First-principles data

mBEEF gives Sn4AsI5 (space group C2/m, #12) (remark: doubtful: it includes the strain energy of another functional's geometry) a formation enthalpy of -0.40 eV per atom. HSE06 predicts that CuHg2GaTe3S (space group Cm, #8) ((001) in-plane biaxial strain of +2.4%) has a calculated E_g^dir of 0.701 eV, a total energy per atom referenced to zero strain of 5.155 meV/atom and an average in-plane normal stress (+ tensile, − compressive) of 1.172 GPa. GFN1-xTB (tight binding) gives AlB4N5 (space group I-4m2, #119) an effective mass of electrons of 2.21 m₀. HSE03 predicts that CdCu2O3 (space group Pmmn, #59) (remark: doubtful: a missing or small moment may come from starting with too little spin, or none) has a calculated bandgap energy of 0.00 eV. LDA gives cubic BAs ((110) in-plane biaxial strain of +1%) a total energy per atom referenced to zero strain of 2.977 meV/atom and an average in-plane normal stress (+ tensile, − compressive) of 3.639 GPa. Experimentally, KAs4O6I (P6/mmm) has a volume of 18.45 Å³/atom (diffraction). PET-OMat-S (machine-learned potential) gives KAs4O6I (space group P6/mmm) a cell volume per atom of 19.9 Å^3/atom. HSE06 gives Ca2MgTe2S (space group Immm, #71) a calculated bandgap energy of 2.75 eV. PBEsol gives L12 VPd3 (+2.25% strain applied along the [111] axis) (remark: not the ground state) a calculated bandgap energy of 0.00 eV. SevenNet-l3i5 (machine-learned potential) gives Hf2MnRh (space group P4/mmm, #123) (+1.6% strain applied along the [110] axis) a total energy per atom referenced to zero strain of 0.646 meV/atom and a uniaxial tensile stress (negative in compression) of 0.763 GPa. r2SCAN+D3(BJ) predicts that C2ZnN2S2 (space group P21/c, #14) has an effective mass of electrons of 0.95 m₀. HSE06 gives ordered In0.8Al0.2As0.8Sb0.2 (space group R3m, #160) a formation enthalpy of -0.36 eV per atom. rSCAN gives Ru2Ir (space group P-6m2) a calculated bandgap energy of 0.00 eV.